{"compound": "B2 MgAg", "system": "(110) plane strained biaxially by +1.6%", "method": "EAM (force field)", "volume [Å³ per atom]": 20.0, "expt.": "unstrained MgAg (Pm-3m): volume 17.64 Å³/atom (diffraction)"}
{"compound": "rock-salt ZnO", "method": "DFT (PBE)", "shear modulus (Hill average) [GPa]": 61.99, "Young's modulus (Hill average) [GPa]": 165.6, "elastic constant C11 [GPa]": 222.1, "elastic constant C12 [GPa]": 141.0, "elastic constant C44 [GPa]": 82.38, "expt.": "ZnO (hexagonal, P63mc): shear modulus 45 GPa (293 K, polycrystal average from single-crystal data), Young's modulus 122 GPa (293 K, polycrystal average from single-crystal data)"}
{"compound": "CsCl-type TiRu", "system": "(001) plane strained biaxially by +0.5%", "method": "DFT (PBEsol)", "resistivity times mean free path, ρλ (in the basal plane) [10⁻¹⁶ Ω m²]": 14.69, "resistivity times mean free path, ρλ (along c) [10⁻¹⁶ Ω m²]": 14.89, "energy relative to the unstrained cell [meV/atom]": 1.076, "mean in-plane stress, positive in tension [GPa]": 2.391}
{"compound": "monoclinic ordered Ta0.75Nb0.25P", "space_group": "C2, monoclinic", "method": "DFT (PBEsol)", "mean distance from Nb to its 6 nearest neighbours [Å]": 2.519, "mean distance from Ta to its 6 nearest neighbours [Å]": 2.518}